## SnV2S6, sheet, with the lattice vectors of SnPt2S6
DFT (r2SCAN) results
net magnetic moment: 0.2 μB/atom

## Nb2TiN3 [P2/m, no. 10]
PW91 results
volume: 11 Å³/atom

## Ca2BiNbO6 [Pmm2, no. 25]
DFT (LDA) results
calculated band gap: 1.5 eV

## CuGe2TiO5 [P3m1, no. 156]
SevenNet-0 (machine-learned potential) results
remark: doubtful: it includes the strain energy of another functional's geometry
formation energy: -1.4 eV/atom

## monoclinic LaTaO4 [P21/c], +1% uniaxial strain along [010]
DFT (LDA) results
hole mass (harmonic mean over directions): 1.819 m_e
energy relative to the unstrained cell: 0.789 meV/atom
uniaxial stress, positive in tension: 2.066 GPa

## ZrSi3C2Ge2 [R3m, no. 160], 5 GPa
DFT (PBEsol) results
remark: doubtful
density of states within about 0.2 eV of the Fermi level: 0.369 states/eV per atom

## KGdSn2O6 [P4/mmm, no. 123]
DFT (PBEsol) results
largest spin moment on one atom: 6.785 μB

## In4ScAlN6 [P3m1], at 20 GPa
DFT (PBEsol) results
remark: without LO-TO splitting
highest zone-center phonon frequency: 835 cm-1

## titanium dioxide [P6222, no. 180]
DFT (PBE) results
remark: doubtful
hole mass (harmonic mean over directions): 1.706 m_e
measured: TiO2 (anatase, I41/amd): hole mass 0.8 m_e

## lithium oxybromide antiperovskite
DFT (PBEsol) results
density: 3.179 g/cm³
mean distance to the nearest neighbour: 2.131 Å
lattice constant a: 3.936 Å
mean distance from the Br site to its 12 nearest neighbours: 2.783 Å
measured: a = 4.056 Å (diffraction)

## Mo4SSe7 [Cm, no. 8], [010] axis strained uniaxially by +0.8%
PBE+D3(BJ) results
volume: 20 Å³/atom

## 1T-HfSe2 [P-3m1], +3% biaxial strain in the (0001) plane
PBE+D3(BJ) results
mean electron effective mass: 0.54 m_e

## ZnAl6SiN8 [Pm]
MACE-MPA-0+D3(BJ) (machine-learned potential) results
lowest optical phonon at the zone centre (negative if imaginary): 126.4 cm⁻¹

## AlBNP [R3m, no. 160]
DFT (LDA) results
remark: doubtful: it includes the strain energy of another functional's geometry
formation energy: -0.5 eV/atom

## γ-molybdenum monocarbide [P-6m2, no. 187], with the lattice vectors of MoN
DFT (PBEsol) results
mean distance to the nearest neighbour: 2.165 Å
mean distance from the C site to its 6 nearest neighbours: 2.165 Å

## PbTaGe2 [Pmm2]
DFT (r2SCAN) results
remark: doubtful
density of states within about 0.2 eV of the Fermi level: 0.363 states/eV per atom

## Ge2Sc2S5, sheet
DFT (r2SCAN) results
electron affinity: 5.0 eV

## TiTaCSi [R3m, no. 160]
PET-OMat-S (machine-learned potential) results
bulk modulus: 173 GPa

## Hf2V3N5 [R-3m, no. 166], -0.8% (0001) biaxial strain
LAK results
density of states within about 0.2 eV of the Fermi level: 0.613 states/eV per atom

## LiNiRhO4 [Imma]
PBE+U results
largest spin moment on one atom: 1.580 μB

## NbMoN2 [P3m1], at 4 GPa
DFT (PBE) results
lattice constant a: 3.102 Å
lattice constant c: 5.979 Å
density: 7.228 g/cm³
mean distance to the nearest neighbour: 1.960 Å
shortest distance from N to its first shell of neighbours: 1.944 Å
longest distance from N to its first shell of neighbours: 2.076 Å

## Nb4IrCu3 [P4/mmm, no. 123], with the lattice vectors of Zr4IrCu3
DFT (LDA) results
calculated band gap: 0.0 eV

## HfW2MoN4 [P3m1, no. 156]
PET-MAD-S 1.6 (machine-learned potential) results
elastic constant C44: 242.5 GPa

## cadmium sulphide [F-43m, no. 216], with the lattice vectors of CdSe
DFT (PBE) results
bulk modulus: 27 GPa
measured: unstrained CdS (P63mc): bulk modulus 62 GPa

## TlAlPAs [R3m]
DFT (LDA) results
density: 5.748 g/cm³
mean distance to the nearest neighbour: 2.471 Å
lattice constant a: 4.088 Å
lattice constant c: 20.20 Å
mean distance from the Tl site to its 4 nearest neighbours: 2.591 Å

## NbMo3S8 [Pmm2]
DFT (LDA) results
density of states within about 0.4 eV of the Fermi level: 0.239 states/eV per atom

## tungsten disilicide [P6/mmm, no. 191]
DFT (PBE) results
formation energy: 0.3 eV/atom
measured: WSi2 (I4/mmm): formation enthalpy -22.4 kcal/mol (298 K)

## CdZnSeTe [P3m1, no. 156]
PET-OMat-S (machine-learned potential) results
volume: 30 Å³/atom

## B2 NiTi [Pm-3m]
DFT (r2SCAN) results
bulk modulus: 173 GPa
measured: bulk modulus 140 GPa (B2)

## TiGeN2O [Cc, no. 9]
DFT (r2SCAN) results
volume: 15 Å³/atom

## Ga2Al2GeO8 [C2/m, no. 12]
MACE-MPA-0+D3(BJ) (machine-learned potential) results
bulk modulus: 167 GPa

## RuGe [F-43m, no. 216]
DFT (r2SCAN) results
formation energy: 0.5 eV/atom